DFT results

SnWO5 (space group Cc); r2SCAN meta-GGA; volume: 12.0 Å³ per atom
ZrSi2 (space group Cmcm); SevenNet-l3i5 (machine-learned potential); volume: 16.9 Å³ per atom [experimental value: volume = 16.71 Å³/atom (diffraction)]
Ga5PAs3Sb (space group Cm); PET-MAD-S 1.6 (machine-learned potential); volume: 23.4 Å³ per atom
RuCoSi4 (space group R-3m), at 1.5 GPa; MACE-MPA-0 (machine-learned potential) (remark: doubtful: it relaxed to a cell whose proportions differ from the given one's by over 8%); volume: 13.9 Å³ per atom
VW4N5 (space group P-6m2); PET-OMAD-S (machine-learned potential); volume: 9.8 Å³ per atom
PdNi2Si6 (space group I4/mmm), at 4.5 GPa; PET-OMAD-S (machine-learned potential); volume: 13.6 Å³ per atom
Ga4Al3As7 (space group Cm), Cm order with 52% unlike pairs; r2SCAN meta-GGA; volume: 22.8 Å³ per atom
ordered Cd0.5Zn0.5O (space group P3m1); DFT (PBEsol); volume: 13.9 Å³ per atom
CoAg (space group P3m1); EAM (force field); volume: 14.3 Å³ per atom
HfSnS2Se2 (space group P2/m), -1.5% biaxial strain in the (100) plane; PBE+D3(BJ); volume: 23.4 Å³ per atom
L12 Pd3Au; DFT (PBE); volume: 15.9 Å³ per atom
ordered TiGe0.5Si1.5 (space group P2/c), +2% biaxial strain in the (001) plane; PET-OMAD-S (machine-learned potential); volume: 14.7 Å³ per atom
KCr3O8 (space group C2/m), no spin; DFT (PBE); volume: 15.7 Å³ per atom [experimental value: KCr3O8 (C2/m): volume = 14.89 Å³/atom (diffraction)]
Sn3SSeTe (space group P3m1); PET-OMat-S (machine-learned potential); volume: 28.6 Å³ per atom
ZrNi3 (space group Pm-3m); EAM (force field); volume: 12.8 Å³ per atom [experimental value: ZrNi3 (P63/mmc): volume = 13.13 Å³/atom (diffraction)]
CdMnO2 (space group R3m); DFT (PBE) (remark: not the ground state); volume: 15.1 Å³ per atom
BaAl2ZrO6 (space group R32); DFT-LDA; volume: 10.6 Å³ per atom
Ba3ZrNb2O9 (space group P4/mmm); DFT (PBEsol); volume: 13.9 Å³ per atom
chalcopyrite-type zinc tin antimonide, at 4 GPa; r2SCAN meta-GGA; volume: 29.4 Å³ per atom
rhombohedral BiAlO3 (space group R3c), -1.5% biaxial strain in the (0001) plane; r2SCAN meta-GGA; volume: 10.8 Å³ per atom
LaSb2As3 (space group P-6m2), +0.75% biaxial strain in the (10-10) plane; DFT (PBE); volume: 27.1 Å³ per atom
GaBP2 (space group P-6m2); rVV10; volume: 21.2 Å³ per atom
AuAg4In3 (space group P-6m2); PET-OMat-S (machine-learned potential); volume: 21.1 Å³ per atom
Nb3Mo3C4 (space group P4mm), -1.6% biaxial strain in the (001) plane; r2SCAN meta-GGA; volume: 12.0 Å³ per atom
Cs3Sb (tricesium antimonide) (space group Fm-3m), at 2 GPa; PBE+D3; volume: 42.4 Å³ per atom
C4Si (space group R-3m); DFT (PBEsol); volume: 7.5 Å³ per atom
ordered Cd0.5Zn0.5Sn2O5 (space group Amm2); DFT-LDA; volume: 13.2 Å³ per atom
TiTa2W3 (space group P2/m), +2.4% biaxial strain in the (100) plane; DFT (PBEsol); volume: 16.7 Å³ per atom
MgPbS2 (space group P4/mmm); DFT (PBE); volume: 23.2 Å³ per atom
InGaAlAs3 (space group P3m1); GFN1-xTB (tight binding); volume: 23.8 Å³ per atom
Ti2HfO5 (space group Cm), +2.4% biaxial strain in the (001) plane; DFT (PBEsol); volume: 11.9 Å³ per atom
HfZrN2 (space group P4/mmm), +2.4% biaxial strain in the (001) plane; DFT (PBEsol); volume: 12.0 Å³ per atom